DFT results

compound, symmetry, case, theory, result, expt.
Al2Mo, Fmmm, -, DFT-PBEsol, volume 15.3 Å³ per atom, -
α-Si3N4, -, -0.8% uniaxial strain along [0001], GFN1-xTB (tight binding), volume 11.4 Å³ per atom, unstrained Si3N4 (P31c): volume 10.49 Å³/atom (diffraction)
Fe2Co3Ni3, P-4m2, -, MACE-MPA-0 (machine-learned potential), energy of formation -0.04 eV per atom, -
Ga2S2Te, I41md, +1.2% biaxial strain in the (001) plane, HSE06@PBE, calculated smallest direct gap 3.102 eV, -
MgCuO2, P-6m2, -, DFT-PBE, volume 11.4 Å³ per atom, -
Tl2Ga2SSe3, P3m1, -, r2SCAN+D3(BJ)-ATM, energy of formation -0.43 eV per atom, -
Pb2TiVO6, P4/mmm, -, DFT-PBEsol, density of states within about 0.2 eV of the Fermi level 0.249 states/eV per atom; spin polarisation near the Fermi level 57.12 %; largest spin moment on one atom 0.582 μB, -
TiSi2O6, C222, -1.5% biaxial strain in the (001) plane, DFT-PBE, calculated band gap 4.08 eV, -